DFT results

- HS (space group Fm-3m): r2SCAN+rVV10 average DOS within approximately ±0.2 eV of the Fermi level 0.444 states/eV per atom, ⟨vF⟩ 9.076 10⁵ m/s, energy relative to the P41212 phase 1335 meV atom⁻¹
- Sn₄S₇Se (space group No. 8), uniaxial strain ε = -1% along [001]: PBE+D3(BJ) effective mass of electrons 0.37 m_e
- InF3 (space group R-3c): SCAN volume 14.3 Å³/atom; vs experiment: volume = 15.19 Å³/atom (diffraction)
- RuCoCuAl3 (space group Amm2), -2.4% uniaxial strain along [100]: DFT-PBE volume 12.8 Å³/atom
- Ag₂Hg₂Cl₃Br (space group No. 25): r2SCAN+D4 average DOS within approximately ±0.2 eV of the Fermi level 0.125 states/eV per atom
- CoNi₃Ge₂Si₂ (space group No. 6), (001)-plane biaxial strain: -1.5%: DFT-PBE average DOS within approximately ±0.2 eV of the Fermi level 0.311 states/eV per atom, strain energy 5.072 meV atom⁻¹, mean biaxial stress (tension positive) -4.197 GPa
- δ-molybdenum mononitride (space group No. 186): PBE+D3(BJ) E_form -0.53 eV per atom; vs experiment: MoN (phase not stated): formation enthalpy = -70 kJ/mol, or -0.363 eV/atom
- GeZr3O8 (space group I4/mmm): DFT (r2SCAN) density ρ 6.224 g/cc, average nearest-neighbor distance ⟨dNN⟩ 2.134 Å, cell parameter a 5.023 Å, lattice constant c 10.03 Å, ⟨d⟩ from the Ge site to its 8 NNs 2.114 Å
- moschelite (mercury(I) iodide) (space group No. 139), uniaxial strain ε = +1.5% along [100]: DFT (LDA) hole eff. mass (directional harmonic avg.) 0.358 m_e, strain energy 0.112 meV atom⁻¹, uniaxial normal stress (compression negative) 0.080 GPa
- Li₄ZrTiSi₂O₁₀ (space group No. 99): DFT-PBEsol effective mass of electrons 1.87 m_e
- BiSb₃S₆, atomically thin sheet: PBE0@PBE computed bandgap 2.97 eV
- CsTlNb₂O₇ (space group No. 123), pressure: 2 GPa: DFT-PBEsol cell parameter a 3.832 Å, lattice constant c 11.25 Å, density ρ 6.381 g/cc, average nearest-neighbor distance ⟨dNN⟩ 2.099 Å, shortest bond length from Nb to its first coordination sphere 1.777 Å, distance from niobium to the furthest atom in its first coordination sphere 1.963 Å
- TaWCN (space group No. 156): PET-OMAD-S (machine-learned potential) (remark: without LO-TO splitting) top zone-centre optical mode 691 cm⁻¹
- K2TaNbO6 (space group P4/mmm), +3% shear strain between [110] and [001]: DFT-PBE (remark: doubtful) effective mass of electrons 0.39 m_e
- Cd₄SSe₃ (space group No. 25), pressure: 2 GPa: rev-vdW-DF2 volume 21.8 Å³/atom
- HfZr₃O₈ (space group No. 38), (001)-plane biaxial strain: -2%: DFT-PBEsol effective mass of electrons 0.85 m_e
- Hf3TiN4 (space group Pm-3m): DFT (r2SCAN) average DOS within approximately ±0.2 eV of the Fermi level 0.363 states/eV per atom
- cubic silver tantalate, (001)-plane biaxial strain: -2%: HSE06@PBE computed bandgap 3.40 eV
- InGaO₃ (space group No. 8): mBJ effective mass of electrons 0.33 m_e
- MgCuO₂ (space group No. 187), (0001)-plane biaxial strain: -1%: DFT-PBEsol (remark: doubtful) mean biaxial stress (tension positive) -2.376 GPa
- La₂Sc₂GeSi (space group No. 107): DFT (r2SCAN) (remark: doubtful: it includes the strain energy of another functional's geometry) E_form -0.74 eV per atom
- Ga₃AlPSb₃ (space group No. 156): DFT (LDA) average DOS within approximately ±0.2 eV of the Fermi level 0.062 states/eV per atom
- Zr2HfGeO8 (space group Cm), on the lattice of Zr2TiGeO8: GLLB-SC computed lowest direct bandgap 6.848 eV
- CePdSn (space group No. 216): DFT (LDA) E_form -0.75 eV per atom
- SrAl2TiO6 (space group R32): MACE-MPA-0+D3(BJ) (machine-learned potential) E_form -3.03 eV per atom
- RuNiAl₄ (space group No. 139), (001)-plane biaxial strain: -0.5%: DFT-PBEsol average DOS within approximately ±0.2 eV of the Fermi level 0.463 states/eV per atom, strain energy 0.699 meV atom⁻¹, mean biaxial stress (tension positive) -1.351 GPa
- Ti₂CoAl₃ (space group No. 99), pressure: 5 GPa: DFT (r2SCAN) computed bandgap 0.00 eV
- zinc metasilicate (ZnSiO₃) (space group No. 155): rigid-ion Morse (force field) volume 9.0 Å³/atom; vs experiment: ZnSiO3 (C2/c): volume = 11.05 Å³/atom (diffraction)
- SnSiO₄ (space group No. 82): DFT-PBEsol lowest zone-center optical phonon frequency (negative if imaginary) 119.9 cm⁻¹, mean clamped-ion dielectric constant 2.632, mean long-wavelength refractive index 1.622, birefringence (ne − no) 0.018
- CoFePt6 (space group I4/mmm): MACE-MPA-0 (machine-learned potential) bulk modulus B 250 GPa
- Zr₂Si₃C₅ (space group No. 156): SCAN volume 12.7 Å³/atom
- Y₂Ru₂GeSi (space group No. 31), uniaxial strain ε = +1% along [100]: DFT-PBE cell parameter a 4.408 Å, b-axis length 7.026 Å, lattice constant c 7.166 Å, density ρ 7.193 g/cc, average nearest-neighbor distance ⟨dNN⟩ 2.638 Å, shortest bond length from Ge to its first coordination sphere 2.548 Å